Calculated properties

- rock-salt HfN [Fm-3m]: TPSS (remark: without LO-TO splitting) maximum zone-center phonon frequency (no LO-TO splitting) 508 cm^-1
- CoAuSi2As2 [R3m]: MACE-MPA-0 (machine-learned potential) (remark: without LO-TO splitting) maximum zone-center phonon frequency (no LO-TO splitting) 287 cm^-1
- Zr5CN4 [R-3m]: PET-MAD-S 1.6 (machine-learned potential) (remark: without LO-TO splitting) maximum zone-center phonon frequency (no LO-TO splitting) 554 cm^-1
- calcium boride (CaB6) [#221], cell parameters taken from LaB6: PBEsol+SOC (remark: doubtful: differences from other cells or methods may come from unequal k-meshes, smearings or other settings; without LO-TO splitting) maximum zone-center phonon frequency (no LO-TO splitting) 1275 cm^-1; vs experiment: unstrained CaB6 (Pm-3m): highest zone-centre phonon = 1291 cm⁻¹ (13 K, Raman scattering)